Calculated properties

YLuO3 (R3c) (uniaxially strained by +1.5% along [11-20], zero transverse strain) was studied in GGA-PBEsol (remark: doubtful), where its hole effective mass (harmonic mean over directions) equals 1.670 m₀ and its strain energy equals 2.697 meV/atom.

K2PtC2 (P-3m1) was studied in r²SCAN, where its volume equals 23.7 Å³/atom.

Within MACE-MPA-0 (machine-learned potential), Sr2NbInO6 (Fm-3m) is found to have a volume of 14.2 Å³/atom. When Sr2NbInO6 (P21/c) is measured, the volume is 13.35 Å³/atom (diffraction).

Within r²SCAN, lutetium oxide fluoride (R-3m) is found to have a calculated energy band gap of 4.17 eV.

Within r2SCAN+D3(BJ), In2SSe2 (P-3m1) ((0001) plane strained biaxially by +2%) is found to have a lattice constant a of 3.983 Å, a c-axis lattice parameter of 9.262 Å, a crystal density of 5.477 g/cm^3, a mean NN distance of 2.693 Å, a d_min(In–first shell) of 2.644 Å and a distance from indium to the furthest atom in its first coordination sphere of 2.887 Å.

Within GGA-PBE, Ag5CuSn2 (Pmm2) (+2.4% uniaxial strain along [100]) is found to have a distance from tin to the furthest atom in its first coordination sphere of 3.041 Å and an avg. transverse strain ε_T of -0.871 %.

CuGaCr4S8 (F-43m) (-1% uniaxial strain parallel to [111]) was studied in GGA-PBE, where its volume equals 17.6 Å³/atom.

Within GW (G0W0 from LDA), yttrium orthoniobate (Cmmm) is found to have a calculated energy band gap of 3.75 eV. When YNbO4 (monoclinic fergusonite, C2/c) is measured, the band gap is 4.55 eV (powder, UV-vis diffuse reflectance).

MgMnO2 (C2/m) (on the lattice of CdMnO2) was studied in GGA-PBE, where its mean NN distance equals 2.285 Å and its mean Mg-site bond distance (CN = 6) equals 2.273 Å.

Within GGA-PBEsol, RuNi2Cu (Cmmm) (keeping the CoNi2Cu lattice) is found to have an electronic DOS in a window of about ±0.2 eV centered on the Fermi energy of 1.233 states/eV per atom, an average v_F of 2.652 10⁵ m/s and a largest single-site spin moment (m_max) of 0.000 μB.

CoPt3GeSi3 (Pm) was studied in DFT-LDA, where its volume equals 14.2 Å³/atom.

orthorhombic nickel monogermanide (Pnma) (-0.75% uniaxial strain parallel to [100]) was studied in PET-OMat-S (machine-learned potential), where its strain energy equals 0.139 meV/atom and its uniaxial tensile stress (negative in compression) equals -0.436 GPa.

In2O3 (P-3m1) was studied in PBE0, where its calculated minimum direct band gap equals 2.652 eV. In the lab, In2O3 (Ia-3) shows a band gap of 2.6 eV.

La2ZnTi3O10 (I-4m2) (+0.5% biaxial strain in the (001) plane) was studied in GGA-PBE, where its calculated minimum direct band gap equals 2.285 eV.

HfSn3S8 (Pmmm) was studied in GGA-PBEsol (remark: doubtful), where its electronic DOS in a window of about ±0.4 eV centered on the Fermi energy equals 0.211 states/eV per atom.

LiPdIn2 (Fm-3m) was studied in WC, where its softest optical mode frequency at q = 0 (negative if unstable) equals 117.0 cm-1.

Within DFT-LDA, CaHf2O5 (Cmcm) (+0.75% biaxial strain in the (001) plane) is found to have a strain energy of 1.425 meV/atom and a mean in-plane stress σ_∥ (positive = tensile) of 2.392 GPa.

Within r²SCAN, luzonite Ga3AlAs4 (P-43m) (-1.2% biaxial strain in the (001) plane) is found to have a hole effective mass (harmonic mean over directions) of 0.164 m₀, a strain energy of 2.622 meV/atom and a mean in-plane stress σ_∥ (positive = tensile) of -1.545 GPa.

ScAlN2 (C2/m) (+4.5% shear strain between [010] and [100]) was studied in GGA-PBEsol, where its calculated minimum direct band gap equals 1.628 eV.

Ga4N2PAs (I-42m) ((110) plane strained biaxially by +3%) was studied in r²SCAN, where its strain energy equals 21.44 meV/atom and its mean in-plane stress σ_∥ (positive = tensile) equals 6.851 GPa.

Within GGA-PBE, PdPt2NiSi2 (R-3m) (remark: doubtful: it includes the strain energy of another functional's geometry) is found to have an enthalpy of formation of -0.34 eV per atom.

Ru4Ge3C (R3) (+0.5% uniaxial strain along [0001]) was studied in optB88-vdW (remark: doubtful: the gap is so narrow that the bands may be crossed or inverted), where its calculated energy band gap equals 0.08 eV.

Within PBE+D2, marcasite-type ruthenium diantimonide ((100) plane strained biaxially by -0.75%) (remark: doubtful: the k-points may have missed a band edge, or a crossing of bands) is found to have a calculated energy band gap of 0.00 eV. Experiment gives unstrained RuSb2 (orthorhombic marcasite-type, Pnnm) a band gap of 0.29 eV (single crystal, electrical resistivity).

Within GGA-PBEsol, ordered Cu3Ta0.5Nb0.5Se4 (P-42m) is found to have a volume of 22.0 Å³/atom.